Computed values

(10-10) Hf3Pt2NiAl3 surface in No. 189, slab thickness = 12.2 Å / LDA (remark: doubtful: it includes the strain energy of another functional's geometry) / surface energy 2.6 J/m2
Ti3Ir2Ge3 in No. 189, Si replacing Ge, 1 out of 9 / PBEsol / density of states within about 0.4 eV of the Fermi level 0.610 states/eV per atom
InAl9Sb10 in No. 1, neutral Al monovacancy (site 9 of 9), supercell size: 40 atoms, reference: pure elements / PET-OMAD-S (machine-learned potential) / formation energy 2.2 eV
Y2Pt6Si in R-3m / SOGGA11 (remark: doubtful: it includes the strain energy of another functional's geometry) / formation energy -1.1 eV/atom
Ag6SnSb in No. 123 / WC (remark: doubtful) / density of states within about 0.4 eV of the Fermi level 0.274 states/eV per atom
In2Al3P3As2 in Imm2, (010) surface, 8.1 Å film / MACE-MPA-0 (machine-learned potential) / surface energy 0.6 J/m2
U3Fe2PtGa3 in No. 174 / PET-OMat-S (machine-learned potential) / bulk modulus 121 GPa
Ge7C5 in Cm, Mn substituting for Ge (site 5 of 7), 1 in 21 / HSE06 (remark: doubtful) / substitution energy 0.3 eV
(110) MoAs2 surface in No. 12, slab thickness = 12.1 Å / r2SCAN+SOC / density of states within about 0.2 eV of the Fermi level 0.550 states/eV per atom
(110) WSTe surface in No. 216, slab thickness = 9.0 Å / r2SCAN+D3(BJ) / surface energy 1.1 J/m2
WV3SeTe7 in Cm, neutral O interstitial, 36-atom cell / r2SCAN+rVV10 / density of states within about 0.4 eV of the Fermi level 0.358 states/eV per atom / spin polarisation near the Fermi level 28.31 % / net spin moment of the cell 8.677 μB / largest spin moment on one atom 1.278 μB
(010) TiNbMoCo surface in No. 44, slab thickness = 8.5 Å / HSE06 / density of states within about 0.2 eV of the Fermi level 0.769 states/eV per atom
CoCu8 in No. 139 / HSE06 / calculated band gap 0.0 eV
Cu2AlBS4 in No. 82, Zn replacing Al, 1 out of 4 / LDA (remark: doubtful: it includes the strain energy of another functional's geometry) / substitution energy 1.4 eV
TiV3O6 in No. 146 / r2SCAN / magnetic moment 0.7 μB/atom
CaMg6Cu6 in C2/m, neutral Mg vacancy (site 3 of 3), 26-atom cell, from the pure elements / HSE06 (remark: doubtful: it includes the strain energy of another functional's geometry) / formation energy 0.9 eV
ZrTaSnSe6 in No. 8, two-dimensional crystal, 2 monolayers / r2SCAN+D3(BJ) / density of states within about 0.2 eV of the Fermi level 0.243 states/eV per atom
Cu3Zn in No. 139, Ga replacing Zn, 1 out of 9 / r2SCAN / density of states within about 0.4 eV of the Fermi level 0.274 states/eV per atom
(10-10) Zr6GaBi2 surface in No. 189, slab thickness = 19.9 Å / r2SCAN / surface energy 1.4 J/m2
Ta3FeS6 in No. 182, Co replacing Fe, 1 out of 4 / r2SCAN (remark: doubtful: the cell isn't fully relaxed) / substitution energy -0.3 eV
Sc3Ir2In3, (10-10) surface slab, film thickness ~13 Å, plane indexed on the ordered lattice, Hf replacing the outermost Sc atoms / HSE06 (remark: doubtful: this k-mesh is coarse for a metal) / work function 3.9 eV
In8Bi4SeS3 in C222 / PBEsol / formation energy -0.2 eV/atom
Pd3Al in I4/mcm, neutral C interstitial, 32-atom cell, Al-rich / MS-PBEl (remark: doubtful: it includes the strain energy of another functional's geometry) / formation energy 0.9 eV
CaTi2O4 in No. 63, Li replacing Ti, 1 out of 12 / rev-vdW-DF2 / density of states within about 0.4 eV of the Fermi level 0.362 states/eV per atom
zircon-type LuVO4 / LDA / calculated widest gap near the Fermi level 2.832 eV / calculated gap between filled and empty levels 2.832 eV [measured: band gap = 3.79 eV (normal-incidence reflectance maximum)]
(0001) Lu2O3 surface in No. 167, slab thickness = 9.8 Å / N12 / ionization potential 3.3 eV
(110) Zr6C5 surface in No. 12, slab thickness = 4.7 Å / r2SCAN / surface energy 2.6 J/m2
C15 NbCr2 in Fd-3m / optB88-vdW / density of states within about 0.4 eV of the Fermi level 1.172 states/eV per atom
Cu2CrS4 in No. 111 / r2SCAN+rVV10 (remark: doubtful) / hole mass (harmonic mean over directions) 0.771 m_e
RuInI6 in No. 5 / HSE06+D3(BJ) / magnetic moment 0.1 μB/atom
zinc-blende GaN in No. 216, Cr replacing Ga, 6.25% Cr-doped / r2SCAN+rVV10 / net spin moment of the cell 2.926 μB / largest spin moment on one atom 2.404 μB
TiAl2Cl8 in No. 15, neutral Al on the Ti site, supercell size: 44 atoms, reference: pure elements / vdW-DF2 (remark: doubtful: it includes the strain energy of another functional's geometry) / formation energy 1.7 eV